Calculated properties

PdNi (P-6m2), -0.75% biaxial strain in the (10-10) plane by DFT (PBEsol) => density of states within about 0.2 eV of the Fermi level 1.964 states/eV per atom, mean Fermi velocity 2.025 10⁵ m/s, spin polarisation near the Fermi level -83.14 %, largest spin moment on one atom 0.874 μB
FeCo3 (Cmmm), biaxially strained by -2.4% in the (001) plane by MACE-MPA-0 (machine-learned potential) => energy relative to the unstrained cell 13.37 meV/atom, mean in-plane stress, positive in tension -8.382 GPa
MgCd3S2Te2 (P3m1) by PET-OMAD-S (machine-learned potential) (remark: without LO-TO splitting) => highest zone-center phonon frequency 342 cm-1
LaNi2Sn2 (I4/mmm), at 8 GPa by r2SCAN meta-GGA => density of states within about 0.2 eV of the Fermi level 0.713 states/eV per atom
HfTiW2Mo2 (Imm2), biaxially strained by -1% in the (001) plane by AM05 => calculated band gap 0.00 eV
TiAgAl2 (Fm-3m) by RPBE => volume 16.9 Å³/atom
AgLi3H8N4 (I-4), constrained to the NaLi3H8N4 lattice by DFT (PBEsol) => mean distance to the nearest neighbour 1.313 Å, mean distance from the Ag site to its 14 nearest neighbours 2.606 Å
cubic perovskite rubidium tin triiodide by r2SCAN meta-GGA => volume 48.2 Å³/atom; vs expt.: RbSnI3 (Pnma): volume = 41.84 Å³/atom (diffraction)
InGa2BP4 (P3m1) by HSE06@PBE => calculated band gap 0.83 eV
Li3SeS2 (P4/mmm), P = 5 GPa by DFT (PBE) => volume 14.6 Å³/atom
moly disulfide, nanosheet, uniaxial ε = +1.5% along the shortest lattice translation by PET-OMAD-S (machine-learned potential) => energy relative to the unstrained cell 2.213 meV/atom, uniaxial stress, positive in tension 1.687 N/m
Ca2ZnN2 (I4/mmm), under uniaxial strain of +2.4% in the [110] direction, other dimensions fixed by DFT (PBE) (remark: doubtful) => static dielectric constant 17.7